DFT results

| formula | space group | functional | cell volume per atom [A^3/atom] | lab value |
|---|---|---|---|---|
| rhombohedral graphite (C) | R-3m | rev-vdW-DF2 | 8.7 | volume = 8.74 Å³/atom (diffraction) |